SnPbTi2O6 (space group P4mm) was studied in LDA (remark: doubtful: it relaxed to a cell whose proportions differ from the given one's by over 8%), where its ΔE_f equals -2.68 eV/atom. MgZnInSn (space group P3m1) was studied in r2SCAN, where its e-ph resistivity at 300 K (I ∥ ab) equals 28.26 μΩ·cm, its phonon contribution to the c-axis resistivity at 300 K equals 18.07 μΩ·cm, its total EPC strength λ equals 0.872 and its electron MFP at 300 K equals 5.574 nm. AlGeTe3 (space group #162) was studied in optB86b-vdW, where its V/N equals 30.0 Å³ per atom. Within PET-OMat-S (machine-learned potential), Ga5PAs3Sb (space group #160) is found to have a compression modulus of 57 GPa. Within LDA, HfBaS3 (space group #65) (remark: doubtful: it includes the strain energy of another functional's geometry) is found to have a ΔE_f of -1.95 eV/atom. Within evGW0@r2SCAN, In2SrSe4 (space group #97) (same cell size and shape as CaIn2Se4) is found to have a computed smallest direct gap of 3.249 eV. GaZnSrBa (space group #160) was studied in r2SCAN, where its basal-plane resistivity scaling figure of merit (ρ_0λ) equals 18.41 10⁻¹⁶ Ω m² and its bulk resistivity × MFP, c direction equals 64.10 10⁻¹⁶ Ω m². MoTiSSe3 (space group #156) (+0.8% (0001) biaxial strain) was studied in rVV10, where its lowest q = 0 optical phonon frequency ν_opt (minus sign if imaginary) equals 22.92 cm^-1. BeSe (space group #136) was studied in r2SCAN, where its lowest q = 0 optical phonon frequency ν_opt (minus sign if imaginary) equals 41.49 cm^-1, its direction-averaged lattice contribution to the thermal conductivity at 300 K equals 38.86 W m⁻¹ K⁻¹, its in-plane (⊥ c) lattice thermal conductivity at 300 K equals 30.97 W m⁻¹ K⁻¹, its c-axis phonon thermal conductivity κ_ph at T = 300 K equals 54.64 W m⁻¹ K⁻¹ and its mean κ_lat of the monoisotopic crystal at T = 300 K equals 50.34 W m⁻¹ K⁻¹. Within PBEsol, LuScAs2O8 (space group I-4m2) (+1.5% shear strain between [001] and [100]) is found to have a lowest q = 0 optical phonon frequency ν_opt (minus sign if imaginary) of 83.69 cm^-1, a mean high-frequency relative permittivity of 3.973 and a n_avg (long-wavelength limit, mean over directions) of 1.993. Within PET-OMAD-S (machine-learned potential), GaCuSiSe4 (space group #82) is found to have a shear modulus (VRH average) of 26.85 GPa, a polycrystalline Young's modulus (Hill) of 66.91 GPa, a C11 of 66.95 GPa, a C12 of 25.10 GPa, a C13 of 36.21 GPa and a C33 of 67.71 GPa. Within r2SCAN, LuYLi2SeS3 (space group #6) is found to have an avg. NN distance at the Lu site (6 neighbors) of 2.721 Å. AgV5 (space group #65) was studied in PBEsol (remark: without LO-TO splitting), where its highest phonon wavenumber at q = 0 (without LO–TO splitting) equals 297 cm^-1. Within HSE06, ScTlF6 (space group #148) (remark: doubtful: two programs disagree under PBEsol) is found to have a lowest q = 0 optical phonon frequency ν_opt (minus sign if imaginary) of 49.91 cm^-1. Within HSE06, GaInCdTe4 (space group #82) is found to have a computed electronic band gap of 1.78 eV. MnTe (space group #36) (-2.4% (100) biaxial strain) was studied in HSE06, where its computed electronic band gap equals 2.94 eV. As measured, unstrained MnTe (NiAs type, P63/mmc) has an optical gap of 1.3 eV (approximate value). Al5Ti3 (space group #65) was studied in HSE06 (remark: doubtful: it includes the strain energy of another functional's geometry), where its ΔE_f equals -0.43 eV/atom. Within PBEsol, LaBa2SbO6 (space group #225) (same cell size and shape as Ba2YSbO6) is found to have a total (electronic + ionic) dielectric constant of 29.0. Measurements on unstrained LaBa2SbO6 (R-3) find a static permittivity of 15.8 (polycrystal, resonant modes of a filled microwave cavity). TiBa2S2Se2 (space group #139) was studied in r2SCAN, where its V/N equals 27.0 Å³ per atom. Within r2SCAN, Ti4Fe (space group I4/m) (at 12 GPa) is found to have a lowest q = 0 optical phonon frequency ν_opt (minus sign if imaginary) of 102.5 cm^-1. Within SCAN+rVV10, NiCoZrHf (space group #38) (-2% (001) biaxial strain) is found to have a density of states within about 0.2 eV of the Fermi energy of 0.739 states/eV per atom and a Fermi velocity averaged over the Fermi surface of 3.054 10⁵ m/s. Within SevenNet-0 (machine-learned potential), AlFeMnW (space group #216) is found to have a ΔE_f of -0.30 eV/atom. Within r2SCAN, Al2CuLiTe4 (space group #82) is found to have a ΔE_f of -0.63 eV/atom. Within r2SCAN+D3(BJ), La2TaNbO8 (space group Cm) is found to have an effective mass of electrons of 1.13 m₀. MnIrPtAl (space group F-43m) was studied in r2SCAN+rVV10, where its density of states within about 0.2 eV of the Fermi energy equals 0.312 states/eV per atom, its Fermi velocity averaged over the Fermi surface equals 5.874 10⁵ m/s, its spin polarisation near the Fermi level equals 26.16 % and its largest single-site spin moment (m_max) equals 3.978 μB. Within r2SCAN, InScTeS5 (space group #1) is found to have a computed electronic band gap of 1.93 eV. Within AM05, AgZnPd6Fe4 (space group #139) (remark: doubtful: it includes the strain energy of another functional's geometry) is found to have a ΔE_f of -0.12 eV/atom. Within LAK, RuPbTeO6 (space group #149) is found to have a computed electronic band gap of 0.54 eV. Within r2SCAN0, RhScS (space group #216) is found to have a V/N of 16.8 Å³ per atom. Within PET-OMat-S (machine-learned potential), MgLi2SnSe3Te (space group Cm) is found to have a ΔE_f of -0.88 eV/atom. Ag3Tl3Te5Se (space group Cm) was studied in LDA, where its density of states within about 0.4 eV of the Fermi energy equals 0.633 states/eV per atom. ordered Sn0.6Si0.3Ge0.1 (space group #160) (uniaxial [11-20] strain of -1%) was studied in r2SCAN, where its lowest q = 0 optical phonon frequency ν_opt (minus sign if imaginary) equals 31.83 cm^-1.